First-principles data

1. In2Ga4Te5Se (#8), (010) plane strained biaxially by +3%, remaining dimensions unchanged: PET-MAD-S 1.6+D3(BJ) (machine-learned potential) energy relative to the unstrained cell 8.350 meV/atom, mean in-plane stress, positive in tension 1.339 GPa
2. Y2AuPd3 (#99), uniaxial strain ε = +1% along [100]: DFT (r2SCAN) lattice constant c 8.947 Å, density 9.807 g/cm³, mean distance to the nearest neighbour 2.939 Å, shortest distance from Au to its first shell of neighbours 2.961 Å, longest distance from Au to its first shell of neighbours 3.011 Å, mean transverse strain -0.377 %
3. NiCoSi4 (#166), cell parameters taken from IrCoSi4: DFT-PBEsol density of states within about 0.4 eV of the Fermi level 0.262 states/eV per atom
4. N-Nb2O5 (C2/m), -2.4% biaxial strain in the (001) plane: r2SCAN+D3(BJ)-ATM computed smallest direct gap 2.724 eV; vs lab value: unstrained Nb2O5 (orthorhombic T-phase, Pbam): band gap 3.42 eV (powder, UV-vis spectroscopy)
5. Na3Ag3Bi2 (#166): mBEEF volume 26.2 Å³/atom
6. WOBr4 (tungsten(VI) oxytetrabromide) (#79), (001) plane strained biaxially by -2.25%, remaining dimensions unchanged: rev-vdW-DF2 mean electron mass 0.78 m_e
7. anatase-type stannic oxide, cell parameters taken from ZrO2: HSE06@PBE computed band gap 2.91 eV; vs lab value: SnO2 (P42/mnm): band gap 3.5 eV (n-type electrode)
8. C2H8FNOGe (#2), under 4.5 GPa: vdW-DF2 computed band gap 4.26 eV
9. Ti2CoAg (#139): DFT-PBEsol density of states within about 0.2 eV of the Fermi level 1.153 states/eV per atom, spin polarisation near the Fermi level -3.61 %, largest spin moment on one atom 0.356 μB
10. MgHgPb2As4 (#82), cell parameters taken from MgHgSn2As4: DFT-PBEsol bulk modulus 60 GPa
11. AlB2 (aluminum diboride) (#191), applied [11-20]–[1-100] shear of +1.2%: DFT (LDA) density of states within about 0.2 eV of the Fermi level 0.120 states/eV per atom, energy relative to the unstrained cell 0.928 meV/atom, shear stress 3.029 GPa
12. NaCu2InTiSe4 (#111): vdW-DF-cx (remark: doubtful) hole mass (harmonic mean over directions) 0.813 m_e
13. CS2 (carbon disulphide) (#136), under 0.5 GPa: DFT (LDA) (remark: without LO-TO splitting) top optical phonon 1526 cm-1; vs lab value: CS2 (Cmce) at ambient pressure: highest zone-centre phonon 1530 cm⁻¹ (ATR infrared)
14. PbZrO3 (P4mm), on the lattice of PbSnO3: HSE06@PBE computed smallest direct gap 3.517 eV
15. K2Na2PoTe (#129): PET-MAD-S 1.6+D3(BJ) (machine-learned potential) shear modulus (Hill average) 10.32 GPa, Young's modulus (Hill average) 26.17 GPa, elastic constant C11 36.49 GPa, elastic constant C12 6.34 GPa, elastic constant C13 13.52 GPa, elastic constant C33 28.94 GPa
16. CoPd3 (#59), ↑↓↑↓ spin order: AM05 density of states within about 0.4 eV of the Fermi level 1.596 states/eV per atom, largest spin moment on one atom 2.182 μB, energy relative to the parallel start 176.8 meV per Co atom; vs lab value: CoPd3 (phase not stated): ordered moment 2 μB (for Co, neutron diffraction)